Computed values

Q: What does GFN1-xTB (tight binding) give for In3Ga2P4As (R3m)?
A: The G_H is 29.40 GPa, the VRH Young's modulus is 77.15 GPa, the C11 is 108.9 GPa, the C12 is 47.35 GPa, the C13 is 44.39 GPa and the C33 is 127.0 GPa.

Task: estimate the DFT-PBEsol result for a nanosheet of Sn5S9Se (ε_biax = +1% in plane).
Answer: mean distance to the closest neighbouring atom 2.584 Å, thickness excluding van der Waals radii 3.172 Å, d_min(Se–first shell) 2.689 Å and distance from Se to its farthest first-shell neighbor 2.704 Å

Task: estimate the DFT-PBEsol result for CoNi2Cu intermetallic (C2/m) ((001) biaxial strain, ε = +2%).
Answer: total magnetic moment per atom 0.7 Bohr magnetons per atom

Task: estimate the DFT (LDA) result for Sr2SiN2Cl2 (C2/m).
Answer: theoretical E_gap 2.7 eV

Q: What does DFT (LDA) give for SnSi2C3 (P3m1)?
A: The reciprocal of the direction-averaged inverse hole effective mass is 0.497 m_0.

Task: estimate the rVV10 result for cubic SrTiO3 (Pm-3m) (at 4.5 GPa).
Answer: compression modulus 194 GPa
As measured, SrTiO3 (tausonite, Pm-3m) at ambient pressure has a bulk modulus of 176 GPa (powder, isothermal, static compression).

Q: What does rev-vdW-DF2 give for CrTeO6 (Pmn21) (on the lattice of MoTeO6) (remark: doubtful)?
A: The mean distance to the closest neighbouring atom is 1.791 Å and the average distance from the Cr site to its 5 nearest neighbors is 1.844 Å.

Task: estimate the r2SCAN+rVV10 result for In2Al3NAs4 (R3m).
Answer: V/N 22 Å^3/atom

Task: estimate the PBE0 result for NaNCO (R3m) (+1.6% [0001] uniaxial strain).
Answer: theoretical E_gap 6.6 eV

Task: estimate the DFT (r2SCAN) result for the palladium arsenide Pd2As (Cmc2_1) ((001) biaxial strain, ε = +1.5%).
Answer: DOS near E_F (about ±0.4 eV) 0.363 states/eV per atom, energy difference ΔE with respect to the unstrained lattice 2.819 meV atom⁻¹ and half-trace of the in-plane stress tensor (compression negative) 1.984 GPa

Q: What does DFT-PBE give for a nanosheet of Pt3Se4Te2?
A: The DOS near E_F (about ±0.2 eV) is 0.266 states/eV per atom.

Q: What does PBE+D3(BJ) give for ZrPCl (P3m1) ((0001) biaxial strain, ε = +1.2%)?
A: The out-of-plane strain normal to (0001) is -0.539 %.

Q: What does DFT-PBEsol give for B2 CuZr ((111) biaxial strain, ε = +1.5%)?
A: The DOS near E_F (about ±0.2 eV) is 1.372 states/eV per atom, the average electron speed at the Fermi level is 2.998 10⁵ m/s, the energy difference ΔE with respect to the unstrained lattice is 4.779 meV atom⁻¹ and the half-trace of the in-plane stress tensor (compression negative) is 2.833 GPa.

Task: estimate the DFT-PBEsol result for the silver chromium zirconium sulfide AgCrZrS4 (P2/m) (cell parameters taken from AgCrZrSe4).
Answer: total magnetic moment per atom 0.4 Bohr magnetons per atom

Q: What does MACE-MPA-0 (machine-learned potential) give for the gadolinium gallium aluminum oxide GdGa2AlO6 (R3) (-0.75% [0001] uniaxial strain)?
A: The energy difference ΔE with respect to the unstrained lattice is 0.378 meV atom⁻¹ and the uniaxial stress (tension positive) is -1.523 GPa.

Q: What does DFT-PBEsol give for Cu3Co intermetallic (Imm2)?
A: The volumetric mass density is 9.348 g/cm³, the mean distance to the closest neighbouring atom is 2.434 Å, the cell length a is 2.434 Å, the b lattice parameter is 8.275 Å, the length of lattice vector c is 4.403 Å and the average distance from the Cu site to its 12 nearest neighbors is 2.504 Å.

Q: What does rev-vdW-DF2 give for the titanium tantalum molybdenum selenide Ti2TaMoSe8 (Pmm2) ((010) biaxial strain, ε = -2.4%)?
A: The cell length a is 3.344 Å, the b lattice parameter is 12.90 Å, the length of lattice vector c is 5.800 Å, the volumetric mass density is 6.666 g/cm³, the mean distance to the closest neighbouring atom is 2.549 Å and the d_min(Se–first shell) is 2.540 Å.

Q: What does MS2 give for a nanosheet of tin sulfide SnS?
A: The ionization potential (IP) is 4.8 eV.

Q: What does TASK give for B3Sb2As (Imm2) ((001) biaxial strain, ε = +1.5%)?
A: The conduction-band effective mass is 0.28 m_0.

Q: What does TPSS give for Hg2PBr (P3m1)?
A: The DOS near E_F (about ±0.2 eV) is 0.275 states/eV per atom and the average electron speed at the Fermi level is 6.165 10⁵ m/s.

Q: What does MACE-MPA-0 (machine-learned potential) give for the manganese cobalt silver antimonide Mn2CoAgSb2 (R3m)?
A: The enthalpy of formation is 0.0 eV atom⁻¹.

Task: estimate the rev-vdW-DF2 result for FeI2 (P-3m1).
Answer: enthalpy of formation -0.4 eV atom⁻¹
In experiments on it, the formation enthalpy is -25 kcal/mol (298 K).

Q: What does rigid-ion Morse (force field) give for Ruddlesden-Popper Sr2TiO4 ((110) biaxial strain, ε = +1%)?
A: The V/N is 14 Å^3/atom.
In experiments on unstrained Sr2TiO4 (I4/mmm), the volume is 13.58 Å³/atom (diffraction).

Task: estimate the DFT-PBE result for a nanosheet of copper tin oxide CuSnO2 (ε_biax = +0.75% in plane).
Answer: energy difference ΔE with respect to the unstrained lattice 1.011 meV atom⁻¹

Q: What does Stillinger-Weber (force field) give for Cd3Zn3S5Se (P3m1)?
A: The C44 is 33.15 GPa.

Task: estimate the DFT-PBE result for the strontium hafnium tin oxide Sr2HfSnO6 (I4/m) (-1% [110] uniaxial strain) (remark: doubtful).
Answer: reciprocal of the direction-averaged inverse hole effective mass 2.156 m_0

Q: What does SCAN give for MnCoPd3Cu3 intermetallic (P-4m2)?
A: The total magnetic moment per atom is 0.9 Bohr magnetons per atom.

Q: What does rev-vdW-DF2 give for W3VS5Se3 (P3m1)?
A: The V/N is 19 Å^3/atom.

Q: What does DFT-PBE give for NaLiTaNbO6 (R3) (+2.4% uniaxial strain along [0001])?
A: The energy difference ΔE with respect to the unstrained lattice is 0.281 meV atom⁻¹ and the uniaxial stress (tension positive) is 0.591 GPa.

Q: What does PBE+D3(BJ) give for WVSSe3 (P3m1)?
A: The enthalpy of formation is -0.7 eV atom⁻¹.

Task: estimate the HSE06@PBE result for PbAlS2F (P4/mmm) (+2.25% shear strain between [001] and [100]).
Answer: theoretical E_gap 1.0 eV

Task: estimate the DFT (r2SCAN) result for InGaAsSb (P3m1) (remark: doubtful: it includes the strain energy of another functional's geometry).
Answer: enthalpy of formation -0.3 eV atom⁻¹